Calculated properties

When Al2C3Nb5 in R-3m, rhombohedral is calculated with PET-OMAD-S (machine-learned potential), the C44 is 132.8 GPa, the Poisson's ratio (Hill) is 0.236, the isotropic aggregate VP is 6.902 km/s, the speed of sound (shear waves, polycrystal) is 4.056 km/s and the elastic-constant Debye temperature TD is 559.4 K.
We ran MACE-MPA-0+D3(BJ) (machine-learned potential) on Al2LaO6Y in P-3m1, trigonal and found that its C44 is 117.4 GPa, its Poisson's ratio (Hill) is 0.352, its isotropic aggregate VP is 6.672 km/s, its speed of sound (shear waves, polycrystal) is 3.192 km/s and its elastic-constant Debye temperature TD is 459.0 K.
When body-centered cubic tantalum metal is calculated with r2SCAN+rVV10, the C44 is 79.43 GPa, the Poisson's ratio (Hill) is 0.349, the isotropic aggregate VP is 4.224 km/s, the speed of sound (shear waves, polycrystal) is 2.036 km/s and the elastic-constant Debye temperature TD is 259.9 K. When it is measured, the C44 is 81.82 GPa (single crystal, 300 K), the Poisson's ratio is 0.351 (bcc), the longitudinal speed of sound is 4240 m/s (293 K), the transverse speed of sound is 2.03 km/s and the Debye temperature is 247 K (bcc, 0 K).
We ran GFN1-xTB (tight binding) on 2H-indium(III) arsenide and found that its C44 is 11.22 GPa, its Poisson's ratio (Hill) is 0.373, its empirical Vickers hardness estimate is 2.212 GPa, its isotropic aggregate VP is 3.599 km/s, its speed of sound (shear waves, polycrystal) is 1.617 km/s and its elastic-constant Debye temperature TD is 178.6 K. As measured, InAs (F-43m) has a Poisson's ratio of 0.3, a Knoop hardness of 390 kgf/mm², a longitudinal speed of sound of 4.35 km/s and a transverse speed of sound of 2.35 km/s. As measured, InAs (zinc blende, F-43m) has a Debye temperature of 247 K.
We ran r2SCAN on Ag2MgSc in Fm-3m, cubic and found that its C44 is 46.47 GPa, its Poisson's ratio (Hill) is 0.329, its isotropic aggregate VP is 4.414 km/s, its speed of sound (shear waves, polycrystal) is 2.229 km/s and its elastic-constant Debye temperature TD is 279.3 K.
When In4S3Se in P3m1, trigonal is calculated with PET-OMat-S+D3(BJ) (machine-learned potential), the C44 is 9.60 GPa and the Poisson's ratio (Hill) is 0.283.
When Ag2Li4SnZn in R3m, rhombohedral is calculated with MACE-MPA-0 (machine-learned potential), the C44 is 15.73 GPa, the Poisson's ratio (Hill) is 0.286, the isotropic aggregate VP is 3.630 km/s, the speed of sound (shear waves, polycrystal) is 1.986 km/s and the elastic-constant Debye temperature TD is 256.6 K.
When AlScFe2O6 in R3 is calculated with PET-OMat-S (machine-learned potential), the C44 is 90.95 GPa, the Poisson's ratio (Hill) is 0.293, the isotropic aggregate VP is 8.341 km/s, the speed of sound (shear waves, polycrystal) is 4.513 km/s and the elastic-constant Debye temperature TD is 686.0 K.
We ran PW91 on Cd2AsH in P4/mmm and found that its C44 is 13.11 GPa.
We ran revPBE on Au in Fm-3m and found that its C44 is 36.42 GPa, its Poisson's ratio (Hill) is 0.418, its isotropic aggregate VP is 2.994 km/s, its speed of sound (shear waves, polycrystal) is 1.123 km/s and its elastic-constant Debye temperature TD is 143.2 K. Measurements on it find a C44 of 42.4 GPa (single crystal, 300 K), a Poisson's ratio of 0.425 (300 K), a longitudinal speed of sound of 3240 m/s (293 K, hard drawn), a transverse speed of sound of 1200 m/s (293 K, hard-drawn) and a Debye temperature of 175 K (from electrical resistivity).
When CN3VW3 in P3m1, trigonal is calculated with PET-MAD-S 1.6 (machine-learned potential), the C44 is 133.2 GPa.
When fluorite-type cobalt disilicide is calculated with PBE, the C44 is 84.86 GPa. In the lab, it shows a C44 of 84 GPa (single crystal, 298 K, ultrasonic).
We ran MACE-MPA-0 (machine-learned potential) on AlIn2N3 in I-4m2, tetragonal and found that its C44 is 85.01 GPa, its Poisson's ratio (Hill) is 0.306, its empirical Vickers hardness estimate is 9.204 GPa, its isotropic aggregate VP is 6.068 km/s, its speed of sound (shear waves, polycrystal) is 3.208 km/s and its elastic-constant Debye temperature TD is 443.5 K.
When CoInRuTa in P4mm, tetragonal is calculated with PET-OMat-S (machine-learned potential), the C44 is 76.30 GPa, the Poisson's ratio (Hill) is 0.316, the isotropic aggregate VP is 4.653 km/s, the speed of sound (shear waves, polycrystal) is 2.411 km/s and the elastic-constant Debye temperature TD is 320.6 K.
We ran MACE-MPA-0 (machine-learned potential) on SnGeS2 in R-3m and found that its C44 is 41.22 GPa, its Poisson's ratio (Hill) is 0.325, its isotropic aggregate VP is 4.603 km/s, its speed of sound (shear waves, polycrystal) is 2.345 km/s and its elastic-constant Debye temperature TD is 276.8 K.
We ran PET-MAD-S 1.6 (machine-learned potential) on ilmenite-type magnesium metastannate and found that its C44 is 79.51 GPa, its Poisson's ratio (Hill) is 0.269, its isotropic aggregate VP is 6.992 km/s, its speed of sound (shear waves, polycrystal) is 3.933 km/s and its elastic-constant Debye temperature TD is 580.6 K.
We ran Stillinger-Weber (force field) on HgTe2Zn in P6_3mc, hexagonal and found that its C44 is 13.70 GPa, its Poisson's ratio (Hill) is 0.341, its isotropic aggregate VP is 3.178 km/s, its speed of sound (shear waves, polycrystal) is 1.562 km/s and its elastic-constant Debye temperature TD is 166.4 K.
We ran PET-OMAD-S (machine-learned potential) on Li4Na2HgPb in P4/mmm and found that its C44 is 14.55 GPa, its Poisson's ratio (Hill) is 0.297, its isotropic aggregate VP is 2.648 km/s, its speed of sound (shear waves, polycrystal) is 1.423 km/s and its elastic-constant Debye temperature TD is 173.1 K.
We ran PET-OMat-S (machine-learned potential) on HgMnTe2 in R3m (remark: not the ground state) and found that its C44 is 11.09 GPa, its Poisson's ratio (Hill) is 0.341, its isotropic aggregate VP is 2.884 km/s, its speed of sound (shear waves, polycrystal) is 1.418 km/s and its elastic-constant Debye temperature TD is 146.1 K.
We ran PET-MAD-S 1.6 (machine-learned potential) on N3Ta2V in P-6m2, hexagonal and found that its C44 is 219.2 GPa.
When Hg3MgS6Zn2 in P3m1, trigonal is calculated with PET-MAD-S 1.6 (machine-learned potential), the C44 is 16.86 GPa, the Poisson's ratio (Hill) is 0.359, the isotropic aggregate VP is 3.901 km/s, the speed of sound (shear waves, polycrystal) is 1.830 km/s and the elastic-constant Debye temperature TD is 214.9 K.
We ran PET-OMat-S (machine-learned potential) on Fe3Mn3Sn2 in P4mm, tetragonal and found that its C44 is 96.36 GPa.
When AsGa2Sb in P-4m2, tetragonal (keeping the In2AsSb lattice) is calculated with LDA, the C44 is 29.13 GPa, the Poisson's ratio (Hill) is 0.049, the isotropic aggregate VP is 3.490 km/s, the speed of sound (shear waves, polycrystal) is 2.404 km/s and the elastic-constant Debye temperature TD is 249.2 K.
We ran LDA on GaN2Sc in P4/mmm, tetragonal (keeping the ScAlN2 lattice) and found that its C44 is 168.8 GPa.